First-principles data

With r2SCAN, we obtain for BaS3 [Aea2] an atomic volume of 28.5 Å3/atom. When BaS3 (P21212) is measured, the volume is 24.16 Å³/atom (diffraction).

Calculations on the (101) surface of Ca4PtAu [P4/mmm] (12.1 Å film) with vdW-DF-C09 yield a vacuum work function of 1.80 eV.

Calculations on SrCaZnN2 [I4mm] with HISS yield a bulk modulus K of 82 GPa.

With PBEsol, we obtain for Y2RuNi [P4/mmm] an atomic volume of 18.7 Å3/atom.

Calculations on the (010) Hf5Zr2N2 surface [C2/m] (thickness t = 8.8 Å) with r2SCAN+SOC (remark: doubtful: it includes the strain energy of another functional's geometry) yield a surface energy σ of 1.71 J m⁻².

With HSE06, we obtain for the (100) Nb3B4 surface [Immm] (thickness t = 7.8 Å) (remark: doubtful: it includes the strain energy of another functional's geometry) a surface energy σ of 3.44 J m⁻².

With HSE06, we obtain for Y6RuRh5 [Cmmm] a D(E) averaged from about 0.4 eV below to about 0.4 eV above EF of 0.299 states/eV per atom.

Calculations on a neutral Hf vacancy (12-fold site) in Hf3PTe3 [P2_1/m] (periodic cell with 28 atoms) with PBEsol yield a D(E) averaged from about 0.4 eV below to about 0.4 eV above EF of 0.406 states/eV per atom.